Na2HgSiO4 in C2221 was studied in MACE-MPA-0 (machine-learned potential), where its ΔHf equals -1.94 eV atom⁻¹.
tetragonal TaAlO4 in P-4m2 was studied in PBE, where its ΔHf equals -2.70 eV atom⁻¹.
orthorhombic GeTeO4 in Cmmm (at a pressure of 20 GPa) was studied in PBE+SOC (remark: doubtful: the gap is so narrow that the bands may be inverted), where its hole eff. mass (directional harmonic avg.) equals 0.588 m0.
monoclinic Zn2MgO3 in Cc (-4.5% [001] uniaxial strain) was studied in optB88-vdW, where its hole eff. mass (directional harmonic avg.) equals 0.804 m0.
Within PBEsol, β1-ZnNi (+3% [100] uniaxial strain) is found to have a D(E) averaged from about 0.2 eV below to about 0.2 eV above EF of 0.331 states/eV per atom, a strain energy per atom of 3.248 meV/atom and a uniaxial stress (tension positive) of 2.984 GPa.
Within PET-OMat-S (machine-learned potential), cubic InPdLi2 in F-43m (at a pressure of 5 GPa) is found to have a volume of 15.3 Å³ per atom.
Within revPBE+D3(BJ), Al5P3As2 in R3m is found to have an electron effective mass m* of 0.33 m0.
SiGe5P8 in Pm was studied in PBE, where its ΔHf equals 0.19 eV atom⁻¹.
chalcopyrite MgSiN2 in I-42d was studied in LDA, where its C13 equals 156.7 GPa, its C33 equals 186.0 GPa, its C44 equals 171.9 GPa, its Poisson's ratio (Voigt–Reuss–Hill average) equals 0.272, its polycrystalline longitudinal sound velocity equals 9.793 km s⁻¹ and its polycrystalline transverse sound velocity equals 5.478 km s⁻¹. In the lab, MgSiN2 (Pna21) shows a Poisson's ratio of 0.246 (powder), a longitudinal speed of sound of 10.33 km/s (polycrystal) and a transverse speed of sound of 5.99 km/s (polycrystal).
Within PBEsol, Pt3In2 in P63/mmc (-2.25% uniaxial strain along [0001], other dimensions held) (remark: doubtful) is found to have a D(E) averaged from about 0.4 eV below to about 0.4 eV above EF of 0.199 states/eV per atom.
Within HSEsol, rutile TiO2 is found to have a calculated energy band gap of 3.25 eV. Measurements on TiO2 (P42/mnm) find a band gap of 2.9 eV (rutile, indirect).
γ-MoC in P-6m2 (-1% uniaxial strain along [0001]) was studied in MACE-MPA-0 (machine-learned potential) (remark: without LO-TO splitting), where its highest-frequency Γ mode without LO–TO splitting equals 509 cm⁻¹.
Within SevenNet-l3i5 (machine-learned potential), tetragonal NbAlO4 in I-4m2 is found to have a lowest zone-center optical phonon frequency (negative if imaginary) of 134.2 cm⁻¹.
An isolated sheet of Ge2Sb2S5 was studied in PBEsol, where its mean in-plane stiffness (2D Young's modulus) equals 140.6 N/m.
Within vdW-DF-C09, monoclinic Ru2NbZrSi2 in Pm (at a pressure of 6 GPa) is found to have a D(E) averaged from about 0.4 eV below to about 0.4 eV above EF of 0.612 states/eV per atom.
monoclinic TaLaBa2O6 in C2/m was studied in PBE, where its hole eff. mass (directional harmonic avg.) equals 1.803 m0.
monoclinic ZrHf2GeO8 in P2/m (-1.5% (001) biaxial strain) was studied in PBEsol, where its hole eff. mass (directional harmonic avg.) equals 1.997 m0, its strain energy per atom equals 5.187 meV/atom and its average in-plane stress (tensile positive) equals -4.531 GPa.
Within r2SCAN, orthorhombic InSc2YN4 in Pmm2 is found to have a volume of 12.6 Å³ per atom.
tetragonal WS2 in I-42d (lattice fixed to that of SnS2) was studied in PBEsol, where its average nearest-neighbour interatomic distance equals 2.259 Å and its average W-site bond length (4 nearest neighbors) equals 2.259 Å.
Within PET-OMat-S (machine-learned potential), hexagonal GaIn2ScO6 in P-6m2 (at a pressure of 8 GPa) is found to have a volume of 12.1 Å³ per atom.
pilsenite (Bi4Te3) in R-3m (+1.5% biaxial strain in the (0001) plane) was studied in LDA, where its calculated energy band gap equals 0.00 eV.
NaLiS2 in P63/mmc (+1.5% biaxial strain in the (0001) plane) was studied in PBE, where its electron effective mass m* equals 0.41 m0.
Within mBJ, sidorenkite (MnNa3CPO7) (+0.8% [010] uniaxial strain) is found to have a largest atomic spin magnetic moment of 4.594 μB.
rhombohedral Mn3RuSe8 in R-3 was studied in PET-OMat-S (machine-learned potential), where its C44 equals 136.7 GPa.